Calculated properties

We ran r²SCAN on a (010)-oriented In2MgGeN4 surface (Pmn21, No. 31) and found that its surface formation energy is 1.59 J m-2.

When ZnPd3Hf2 (C2/m, No. 12) is calculated with r²SCAN, the calculated density is 12.14 g cm⁻³, the E_coh is 5.07 eV per atom and the electronic density of states at the Fermi level N(EF) is 0.554 per eV per atom.

We ran HSE on ZnTaO3 (P-1) and found that its computed bandgap is 1.22 eV.

We ran r²SCAN on a (001)-oriented δ′-SrSiO3 surface (P21/c, No. 14) and found that its surface formation energy is 0.83 J m-2.

When SnBaS3 (P212121, No. 19) is calculated with r²SCAN, the self-trapping energy for holes is 0.419 eV and the separation between the STH level and the top of the valence band is 1.24 eV.

When a fluorine interstitial in ordered BeSnAs0.5P1.5 (C2, No. 5) is calculated with the study of a defect (r²SCAN, against HSE06's band edges), the E_form (mid-gap Fermi level, growth conditions favoring the defect) is 2.70 eV and the midgap interstitial formation energy E_form relative to the elemental phase is -2.20 eV.

When CoY2C (Immm, No. 71) is calculated with r²SCAN, the maximum local magnetic moment is 1.11 Bohr magnetons, the spontaneous magnetization is 0.00 T, the absolute value of the spin polarization at EF is 0.00 % and the magnetic energy difference ΔE = E_other − EFM (lowest-energy other order) is -42 meV per magnetic atom.

When Cd2V2O7 (C2/m) is calculated with r²SCAN, the separation between the STH level and the top of the valence band is 1.30 eV and the self-trapping energy for holes is 0.326 eV.

When a substitutional cobalt impurity at the gallium site in Ti2Ga2O7 (P21/c, No. 14) is calculated with r²SCAN, against HSE06's band edges, the donor level below the CBM is 3.94 eV, the acceptor ionisation energy (EA − EV) is 2.65 eV and the min(ET − EV, EC − ET) for the deepest defect level is 2.37 eV.

We ran r²SCAN+rVV10 on pyrochlore Y2Hf2O7 (Fd-3m) and found that its calculated density is 7.57 g cm⁻³, its energy relative to competing phases is 35 meV/atom and its E_coh is 7.71 eV per atom.

Experiment gives ZnCaGe2O6 (C2/c) a volume of 12.01 Å³/atom (298 K, diffraction). We ran r²SCAN on pyroxene ZnCaGe2O6 and found that its average volume per atom is 11.9 Å3/atom.

We ran PBEsol against the same mixture relaxed again on Ta2HfN (P4/nmm, No. 129) (compare: mixture) and found that its PBEsol energy relative to the mixture of competing phases is 41 meV/atom.

We ran r²SCAN on TaSr2O3N (Immm, No. 71) and found that its ΔHf is -2.75 eV per atom.

When a substitutional chlorine impurity at the sulfur site in Bi2Se2S (Pnma, No. 62) is calculated with a hydrogen-like model (on r²SCAN+rVV10's band mass) (remark: a hydrogen-like estimate), the donor level below the CBM (DD-RSH-CAM) is 0.00 eV and the DD-RSH-CAM depth of the defect's deepest level from the nearer band edge is 0.00 eV.

When Al4CdAs4S (R3m, No. 160) is calculated with r²SCAN, the r2SCAN electronic dielectric constant is 7.67.

We ran r²SCAN on Ta2HfC2 (Immm, No. 71) and found that its K0 is 229 GPa.

When benitoite-type CaKP3O9 is calculated with r²SCAN, the separation between the STH level and the top of the valence band is 2.31 eV and the self-trapping energy for holes is 0.916 eV.

We ran r²SCAN+rVV10 on BeAg2SiTe4 (I-4, No. 82) and found that its average volume per atom is 27.6 Å3/atom.

When TmYO4 (Cm, No. 8) is calculated with HSE (remark: 4f levels left out), the computed minimum vertical gap between the valence and conduction bands is 6.05 eV and the computed Eg^SOC is 5.87 eV.

When AgSnF6 (P-1) is calculated with r²SCAN, the calculated density is 4.86 g cm⁻³, the energy relative to competing phases is -33 meV/atom and the E_coh is 3.60 eV per atom.

We ran r²SCAN on BiCa2 (I4/mmm, No. 139) and found that its computed minimum vertical gap between the valence and conduction bands is 0.31 eV.

We ran HSE on Ge2SiS6 (C2/c, No. 15) and found that its computed minimum vertical gap between the valence and conduction bands is 2.94 eV.

We ran r²SCAN on Ru2Tl2O7 pyrochlore (remark: the magnetic order is undecided) and found that its maximum local magnetic moment is 1.11 Bohr magnetons and its spontaneous magnetization is 0.00 T.

We ran r²SCAN on Sn3Fe (Cmce, No. 64) and found that its K0 is 58 GPa.

When a (001)-oriented PrLi2Ge2 surface (I4/mmm, No. 139) is calculated with r²SCAN, the E_vac − EF is 1.63 eV.

We ran band alignment in G0W0 (on r²SCAN's bands) on a (110)-oriented AlZn2AgTe4 surface (I-42m, No. 121) (against: ZnTe) and found that its E_vac − E_VBM at the G0W0 level is 6.20 eV, its G0W0 electron affinity is 3.89 eV, its electron injection barrier from ZnTe (G0W0) is -0.34 eV, its hole barrier height Φh from ZnTe (G0W0) is 0.01 eV and its limiting band-offset barrier for carriers from ZnTe (G₀W₀) is -0.34 eV.

When NaSbO3 (R-3) is measured, the density is 4.95 g/cm³ (brizziite, calculated from X-ray cell). When brizziite (NaSbO3) is calculated with r²SCAN, the calculated density is 4.94 g cm⁻³, the energy relative to competing phases is -86 meV/atom and the E_coh is 4.22 eV per atom.

When the (331) surface of LuScRu2 (Fm-3m) is calculated with r²SCAN, the surface formation energy is 2.06 J m-2.

When Ni4VNb4P4 (I4/m, No. 87) is calculated with r²SCAN, the contribution of {001} to the surface area of the equilibrium crystal shape (ECS) is 2.3 %.

When Zr2CN (R-3m, No. 166) is calculated with r²SCAN, the ΔHf is -1.53 eV per atom.

When the neutral nitrogen vacancy in Mo3N2 (R-3m, No. 166) (μ_N at the N-rich limit) is calculated with r²SCAN, the formation enthalpy is 2.45 eV.

When a (010)-oriented beta-GaLiO2 surface (atoms: as cut, against: ZnO) is calculated with band alignment (HSE06, as a correction to r²SCAN), the barrier height for electron injection from ZnO (HSE06) is 2.33 eV, the HSE06 valence band offset (hole barrier) from ZnO is 0.23 eV and the minimum band offset relative to ZnO (HSE06) is 0.23 eV.